Compound  Symmetry  Case  Method  Remark  Result  expt.
In4NP2As  R3m  at 4 GPa  hybrid DFT (HSE06)  -  volume per atom 22 Å³/atom  -
MgHg3ZnTe5  No. 160  under 6 GPa  DFT-PBEsol  without LO-TO splitting  ω_max(Γ) 309 cm-1  -
Sr2AsBr  No. 166  (0001) biaxial strain, ε = +1.2%  TPSS  -  computed minimum direct energy gap 1.502 eV  -
Sc2AlN3  Pmmn  -  hybrid DFT (HSE06)  doubtful: it includes the strain energy of another functional's geometry  formation energy -1.8 eV atom⁻¹  -
Co2P2SeS  No. 4  -  r²SCAN+rVV10  -  volume per atom 14 Å³/atom  -
AlSiTe3  No. 162  -  rVV10  -  lowest zone-center optical phonon frequency (negative if imaginary) 58.92 cm-1  -
Ta2W2Ti  No. 12  -  DFT (r2SCAN)  -  average of the 8 shortest interatomic distances from the Ti site 2.811 Å  -
MgGa2Te2Se2  No. 5  -  WC  -  formation energy -0.6 eV atom⁻¹  -
KAuO2  No. 12  -  hybrid DFT (HSE06)  -  unit-cell parameter a 7.675 Å; lattice constant c 6.842 Å; ρ_calc 6.530 g/cc; mean nearest-neighbor separation 2.190 Å; cell angle beta (conventional cell) 121.7 deg  KAuO2 (Pmmm): density = 7.06 g/cm³ (X-ray powder diffraction)
NbB2  No. 59  -  MACE-MPA-0 (machine-learned potential)  -  formation energy -0.3 eV atom⁻¹  NbB2 (P6/mmm): formation enthalpy = -59 kcal/mol (298 K)
BaLa2O2  No. 139  -  BLYP  doubtful: it relaxed to a cell whose proportions differ from the given one's by over 8%  lowest zone-center optical phonon frequency (negative if imaginary) 30.53 cm-1  -
SrHgAsH  P3m1  -  DFT (LDA)  -  lowest zone-center optical phonon frequency (negative if imaginary) 91.79 cm-1  -
Mg2CdHgS2Se2  Pmm2  -1.5% biaxial strain in the (010) plane  mTASK  -  computed Eg 2.5 eV  -
CoN  F-43m  -  HISS  -  DOS within ~0.2 eV of EF 0.613 states/eV per atom; average band velocity magnitude at EF 5.681 10⁵ m/s  -
ScZr2Si  I-4m2  -  SCAN  -  DOS within ~0.2 eV of EF 0.903 states/eV per atom; average band velocity magnitude at EF 2.715 10⁵ m/s  -
GeS2  P42/nmc  -  r²SCAN+D3(BJ)  -  computed minimum direct energy gap 1.787 eV  -
TiTeHI  R3m  -  PET-OMat-S+D3(BJ) (machine-learned potential)  -  volume per atom 20 Å³/atom  -
YAlIn2N4  No. 111  -  hybrid DFT (HSE06)  -  computed minimum direct energy gap 2.357 eV; hole conductivity effective mass (directional harmonic mean) 1.015 m_e  -
SrGeSSe  No. 123  -  vdW-DF  -  formation energy -1.3 eV atom⁻¹  -
Hf2V3Ag  No. 166  -  MACE-MPA-0 (machine-learned potential)  -  GH 42.06 GPa; Hill Young's modulus EH 113.8 GPa; C11 182.3 GPa; C12 126.6 GPa; C13 85.56 GPa; C33 202.3 GPa  -
TaGaOCl4  No. 5  -  rVV10  -  bulk modulus 26 GPa  -
K4HClBr2  P2/m  -  PET-MAD-S 1.6 (machine-learned potential)  -  lowest zone-center optical phonon frequency (negative if imaginary) 49.75 cm-1  -
ZnO  I4cm  -4.5% biaxial strain in the (110) plane  CHGNet 0.3.0 (machine-learned potential)  -  volume per atom 13 Å³/atom  unstrained ZnO (P63mc): volume = 11.80 Å³/atom (diffraction)
K2HgSnSe4  No. 121  (001) biaxial strain, ε = -1.5%  DFT-PBEsol  without LO-TO splitting  ω_max(Γ) 234 cm-1  -